DFT results

Q: What does rigid-ion Morse (force field) give for TiO2 (P3221)?
A: The volume is 19.2 Å³ per atom.
In the lab, TiO2 (P42/mnm) shows a volume of 10.39 Å³/atom (diffraction).

Q: What does PBEsol+D3 give for In2GaAlAs4 (R3m, rhombohedral) (-2.25% uniaxial strain along [0001])?
A: The volume is 25.0 Å³ per atom.